First-principles data

lead strontium niobium oxide (PbSrNb2O6) in #65, N_O center (2-fold site), 1 in 18 | DFT-PBE | ΔE_sub 2.10 eV
nickel monoboride (NiB) in #63, (001) slab, 7.4 Å film | DFT-PBEsol | mean nearest-neighbour distance 1.925 angstrom | distance between the top and bottom atomic planes of the slab 5.841 angstrom | smallest interatomic separation 1.784 angstrom
MgIn intermetallic in #166 | PET-MAD-S 1.6 (machine-learned potential) | Voigt–Reuss–Hill shear modulus 17.28 GPa | polycrystalline Young's modulus (Hill) 45.83 GPa | elastic stiffness c11 59.68 GPa | elastic stiffness c12 28.04 GPa | elastic stiffness c13 38.21 GPa | elastic stiffness c33 74.18 GPa
CPbSiTe in #160, 2D sheet, 2 layers | HSE06@PBE | theoretical energy gap 0.95 eV
barium platinum antimonide (BaPtSb) in #187, neutral Sb_i center, 24-atom cell | DFT-r2SCAN | density of electronic states g(E) within roughly 0.4 eV on either side of the Fermi level 0.386 states/eV per atom
ordered Bi2Se0.5S2.5 in #6, 2D sheet, 2 layers | r²SCAN+D4 (remark: doubtful) | ionization potential (IP) 6.07 eV
ordered In0.5Ga0.5Se in #160, 2D sheet, 4 layers | HSE03 (remark: doubtful) | conduction band minimum below the vacuum level 4.71 eV
fcc ruthenium metal | DFT (LDA) | density of electronic states g(E) within roughly 0.2 eV on either side of the Fermi level 1.019 states/eV per atom | ⟨v_F⟩ 7.193 10⁵ m/s
Cu2NiSn intermetallic in #63 | MACE-MPA-0 (machine-learned potential) | softest optical mode frequency at q = 0 (negative if unstable) 71.64 cm^-1
Cu3Al5 intermetallic in #25, neutral Al_Cu center (site 1 of 2), 32-atom cell, Cu-rich | PW91 (remark: doubtful: it includes the strain energy of another functional's geometry) | ΔE_f 0.49 eV
MnP-type PdGe in Pnma | DFT (LDA) | density of electronic states g(E) within roughly 0.4 eV on either side of the Fermi level 0.295 states/eV per atom
Nb2V2CN3 in Imm2 | MACE-MPA-0 (machine-learned potential) | Voigt–Reuss–Hill shear modulus 105.9 GPa | polycrystalline Young's modulus (Hill) 285.1 GPa | polycrystalline Poisson's ratio ν (Hill average) 0.346 | longitudinal wave velocity of the polycrystalline aggregate 8.014 km s⁻¹ | transverse wave speed c_T in a polycrystalline solid 3.885 km s⁻¹ | Θ_D (elastic) 601.1 K
AsO8PSc2 in #119 | DFT-PBEsol | formation enthalpy -2.62 eV atom⁻¹
IrRhAl2 in P4/mmm, neutral Al-on-Rh antisite, 32-atom cell, from the pure elements | PET-MAD-S 1.6 (machine-learned potential) | ΔE_f 2.53 eV
Li4GeS2O2 in Cmcm | vdW-DF | V/N 15.1 Å3/atom
Ge3Si in R-3m, neutral Ge-on-Si antisite, 72-atom cell, Si-rich | DFT-PBE | ΔE_f -0.06 eV
R8 Ge in R-3, Al substituting for Ge (site 1 of 2), 1 in 32 | optB86b-vdW | density of electronic states g(E) within roughly 0.4 eV on either side of the Fermi level 0.155 states/eV per atom
ordered GaTe0.5Se0.5 in #8, 2D sheet, 1 layer | PBE+D3(BJ) (remark: doubtful) | conduction band minimum below the vacuum level 3.79 eV
CaMn2Pb2 intermetallic in #139, (100) slab, 9.0 Å film | PET-OMat-S (machine-learned potential) (remark: not the ground state) | specific surface energy 0.67 J/m²
RuIrGaAl intermetallic in #99 | PET-OMat-S (machine-learned potential) (remark: without LO-TO splitting) | highest optical phonon frequency at Γ 343 cm^-1
ordered Cs0.5K0.5F in #123, Tl_Cs center, 1 in 8 | DFT-PBE | unit-cell parameter a 4.110 angstrom | unit-cell parameter c 5.791 angstrom | average distance from the dopant site to its 6 nearest neighbors 2.810 angstrom | change in cell volume per atom -1.741 %
copper indium aluminum oxide (Cu3In2AlO6) in #12, (100) slab, 7.0 Å film | revPBE+D3(BJ) (remark: doubtful: it includes the strain energy of another functional's geometry) | specific surface energy 2.04 J/m²
Nb4TiN5 in I4/mmm | DFT-PBE | density of electronic states g(E) within roughly 0.2 eV on either side of the Fermi level 0.459 states/eV per atom
zinc(II) selenide (ZnSe) | DFT-PBEsol | V/N 22.4 Å3/atom; vs observed: volume 22.76 Å³/atom (diffraction)
Al3P2As in P3m1, (11-20) surface, 3.9 Å film | DFT-PBEsol | mean nearest-neighbour distance 2.317 angstrom | distance between the top and bottom atomic planes of the slab 2.591 angstrom | smallest interatomic separation 2.294 angstrom
cobalt nickel silicide (CoNi2Si6) in #164, (10-10) slab, 13.0 Å film | DFT (LDA) | work function Φ 4.92 eV
indium gallium aluminum phosphide (InGa3Al2P6) in #156, neutral V_P center (site 3 of 6), 36-atom cell | DFT-HSE06 | theoretical E_gap (HOMO-LUMO) 0.000 eV | total spin magnetic moment of the cell 1 Bohr magnetons | largest atomic spin magnetic moment 0.125 Bohr magnetons
Te8I in P1, middle pair | rev-vdW-DF2 | shortest I···I pair distance d_min 3.740 angstrom
CoAl in R-3m | DFT-PBE | density of electronic states g(E) within roughly 0.2 eV on either side of the Fermi level 0.873 states/eV per atom | ⟨v_F⟩ 3.518 10⁵ m/s | spin polarization near the Fermi level -32.00 % | largest atomic spin magnetic moment 0.683 Bohr magnetons
AlSb in F-43m, (110) surface, 6.5 Å film | DFT-r2SCAN | theoretical minimum vertical band gap 0.675 eV; vs observed: bulk AlSb (F-43m): smallest direct gap 2.22 eV (300 K)
ordered InSe0.5S0.5 in #160 | DFT (LDA) | electron band mass 0.07 m₀
CsLuS2 in P63/mmc, (11-20) surface, 5.9 Å film | HSE06@PBE | conduction band minimum below the vacuum level 1.56 eV